compound & symmetry & case & lab value & method & remark & result \\
\hline
LaYCu2O2Te2 & P4mm & - & - & MACE-MPA-0 (machine-learned potential) & without LO-TO splitting & highest Γ-point phonon frequency 418 cm⁻¹ \\
LiH$_2$I & P2$_1$/m & - & - & r2SCAN+D3(BJ) & - & calculated minimum vertical band gap 5.406 eV \\
YAl$_2$Ge$_2$ & P$\bar{3}$m1 & - & volume 20.52 Å³/atom (diffraction) & MACE-MPA-0 (machine-learned potential) & - & volume per atom 21.1 A^3/atom \\
Ti$_2$ZnNi$_3$Al$_2$ & P$\bar{4}$m2 & - & - & WC & - & mean density of states in a window of roughly ±0.2 eV centred on E$_F$ 0.558 states/eV per atom \\
cesium cyanide & Pmmn & - & - & TM & - & volume per atom 30.3 A^3/atom \\
FeGaGe & F-43m & - & - & vdW-DF-cx & - & ΔE$_f$ 0.07 eV/atom \\
C6Br4O6Ru2 & C2/m & at 1 GPa & - & r2SCAN+D3(BJ) & - & volume per atom 18.1 A^3/atom \\
Ag$_3$BiTe$_4$ & I$\bar{4}$2m & - & - & DFT-HSE06 & - & mean density of states in a window of roughly ±0.2 eV centred on E$_F$ 0.210 states/eV per atom \\
CsSrBiBr$_6$ & P312 & - & - & DFT-PBEsol & - & Voigt–Reuss–Hill shear modulus 3.12 GPa; Young's modulus (Voigt–Reuss–Hill average) 8.40 GPa; C11 18.44 GPa; C12 12.09 GPa; C13 7.14 GPa \\
Rb2AgRhH6 & P-3m1 & -1.5% biaxial strain in the (0001) plane & - & DFT (LDA) & - & volume per atom 14.6 A^3/atom \\
Cu3Ni & Pm-3m & on the lattice of Cu3Al & - & DFT-r2SCAN & - & magnetic moment 0.00 μ_B/atom \\
diplatinum silicide & P$\bar{6}$2m & - & - & DFT-PBEsol & without LO-TO splitting & highest Γ-point phonon frequency 389 cm⁻¹ \\
Ca$_2$Mg$_3$Zn & R$\bar{3}$m & - & - & DFT (LDA) & - & mean density of states in a window of roughly ±0.2 eV centred on E$_F$ 0.715 states/eV per atom \\
Pd$_4$NiAu & P4/mmm & - & - & DFT-PBEsol & - & volume per atom 14.3 A^3/atom \\
InLaCuGa$_2$ & I$\bar{4}$m2 & - & - & AM05 & - & ΔE$_f$ -0.47 eV/atom \\
Y$_2$ScPt$_6$Pd$_3$ & C2/m & biaxial ε$_∥$ = +0.75%, (010) plane & - & DFT-PBEsol & - & volume per atom 16.4 A^3/atom \\
CaIn$_2$PbBr$_6$ & R3 & uniaxial [0001] strain of +1.5% & - & sX-LDA & - & calculated bandgap 3.41 eV \\
orthorhombic perovskite lanthanum scandate & - & +2.4% strain along [010], no Poisson relaxation & - & PET-MAD-S 1.6 (machine-learned potential) & - & E$_{strained}$ − E$_{unstrained}$ 5.328 meV/atom; σ$_{uniaxial}$ (tensile > 0) 5.202 GPa \\
Sc$_2$N & P$\bar{3}$m1 & - & - & DFT-PBEsol & - & lowest zone-centre optic mode frequency (negative when imaginary) 212.1 cm⁻¹; phonon-limited in-plane resistivity ρ$_{ab}$ at room temperature 26.55 μΩ cm; c-axis electron-phonon resistivity at room temperature 45.17 μΩ cm; total EPC strength λ 0.320; electronic mean free path ℓ at room temperature 4.402 nm \\
InGa$_3$NSb$_3$ & P3m1 & - & - & PET-MAD-S 1.6 (machine-learned potential) & - & lowest zone-centre optic mode frequency (negative when imaginary) -92.10 cm⁻¹ \\
β-gallium oxide & C2/m & biaxial ε$_∥$ = -2%, (001) plane & - & DFT (LDA) & - & E$_{strained}$ − E$_{unstrained}$ 8.487 meV/atom; mean in-plane normal stress in the tension-positive convention -6.448 GPa \\
HfCu & Cmme & - & - & DFT-HSE06 & - & volume per atom 17.1 A^3/atom \\
trigonal barium disilicide & P$\bar{3}$m1 & - & BaSi2 (Pnma): Debye temperature 260 K & DFT-r2SCAN & - & elastic Debye temperature θ$_D$ 349.3 K \\
Sr$_2$ScNbO$_6$ & R$\bar{3}$ & at the lattice parameters of Sr$_2$ScBiO$_6$ & - & DFT-r2SCAN & - & mean electronic dielectric constant ε$_∞$ 4.512; static refractive index n(0) averaged over directions 2.124; Δn (n$_e$ − n$_o$) -0.019 \\